{"compound": "LiCa2AgI6", "space_group": "R3", "method": "HSE06+BSE", "Eb^exc of the direct-exciton ground state [eV]": 0.653, "lowest optically allowed excitonic transition energy [eV]": 3.559, "refractive index at 589 nm including excitonic effects": 2.248}
{"compound": "Cd6SeS5", "space_group": "P-62m", "method": "DFT (LDA)", "lowest ω_opt(Γ) (< 0 if imaginary) [cm-1]": 65.08}
{"compound": "Y2Ag2Te3Se", "space_group": "No. 8", "method": "DFT-r2SCAN", "avg. distance from Se to its 5 NNs [Å]": 2.871, "avg. distance from Te to its 5 NNs [Å]": 2.992}
{"compound": "cesium palladium telluride Cs2PdTe2", "space_group": "No. 71", "method": "WC", "hole conductivity effective mass (directional harmonic mean) [m_0]": 0.626}
{"compound": "InGaSe2Te", "space_group": "No. 8", "system": "-2.25% biaxial strain in (001), no Poisson relaxation", "method": "optPBE-vdW", "lowest ω_opt(Γ) (< 0 if imaginary) [cm-1]": 11.32}
{"compound": "α-AgGaO2", "space_group": "R-3m", "method": "r²SCAN+D4", "calculated band gap Eg [eV]": 1.10, "lab value": "band gap 2.5 eV (3-layer polytype, powder, diffuse reflectance)"}
{"compound": "H2SeCl", "space_group": "P1", "system": "at 4 GPa", "method": "rVV10", "lowest ω_opt(Γ) (< 0 if imaginary) [cm-1]": 38.21}
{"compound": "tantalum bismuth oxide TaBiO5", "space_group": "No. 15", "method": "DFT-PBEsol", "effective mass of electrons [m_0]": 1.40}
{"compound": "In3GaAs3Sb", "space_group": "No. 6", "method": "PET-MAD-S 1.6 (machine-learned potential)", "remark": "without LO-TO splitting", "ω_max(Γ) [cm-1]": 223}
{"compound": "hcp Ag", "space_group": "No. 194", "system": "+2% biaxial strain in (11-20), no Poisson relaxation", "method": "EAM (force field)", "lowest ω_opt(Γ) (< 0 if imaginary) [cm-1]": 68.29}
{"compound": "francium cesium potassium bromide Fr2CsK3Br6", "space_group": "No. 12", "method": "DFT-PBEsol", "static k value": 5.8}
{"compound": "Ba2SiGeO6", "space_group": "No. 4", "method": "DFT-r2SCAN", "bulk modulus B [GPa]": 57}
{"compound": "tetradymite-type Bi2Te2Se", "space_group": "R-3m", "system": "+3% uniaxial strain along [1-100]", "method": "GW (G₀W₀@r²SCAN)", "calculated minimum direct energy gap [eV]": 0.488, "lab value": "Bi2Te2Se (R-3m): band gap 0.3 eV (n-type)"}
{"compound": "B2PAs", "space_group": "No. 115", "system": "+1.5% biaxial strain in (100), no Poisson relaxation", "method": "DFT-HSE06", "calculated minimum direct energy gap [eV]": 1.915, "strain energy [meV atom⁻¹]": 7.346, "average in-plane normal stress (+ tensile, − compressive) [GPa]": 6.066}
{"compound": "Sr3CaO4", "space_group": "Pm-3m", "system": "-0.5% uniaxial strain along [001]", "method": "LAK", "calculated minimum direct energy gap [eV]": 3.851}
{"compound": "rubidium potassium technetium oxide Rb2KTcO4", "space_group": "No. 82", "method": "r²SCAN0", "calculated band gap Eg [eV]": 3.19}
{"compound": "Hf-Mo compound Hf4Mo", "space_group": "No. 166", "method": "DFT-PBEsol", "remark": "without LO-TO splitting", "ω_max(Γ) [cm-1]": 192}
{"compound": "Ti-Au compound TiAu5", "space_group": "No. 189", "method": "DFT-PBEsol", "bulk resistivity at room temperature [μΩ-cm]": 23.5}
{"compound": "zirconium tungsten boride ZrW3B4", "space_group": "No. 25", "method": "HISS", "D(E) averaged from about 0.2 eV below to about 0.2 eV above EF [states/eV per atom]": 0.253}
{"compound": "Pt-Al compound Pt3Al", "space_group": "No. 187", "method": "r²SCAN-L", "V/N [Å3/atom]": 15.3}
{"compound": "Rh-Pt-Al compound RhPt4Al5", "space_group": "No. 123", "method": "DFT-HSE06", "D(E) averaged from about 0.2 eV below to about 0.2 eV above EF [states/eV per atom]": 0.303}
{"compound": "Rh2PdAuNi4Ge4", "space_group": "No. 107", "system": "ε_biax = -0.8% in the (001) plane", "method": "DFT-r2SCAN", "lowest ω_opt(Γ) (< 0 if imaginary) [cm-1]": 65.02}
{"compound": "KGeSb", "space_group": "P63mc", "method": "DFT-r2SCAN", "effective mass of electrons [m_0]": 0.08}
{"compound": "Sc-Ru-Sn compound Sc2Ru3Sn", "space_group": "No. 65", "method": "DFT-PBEsol", "formation energy [eV/atom]": -0.49}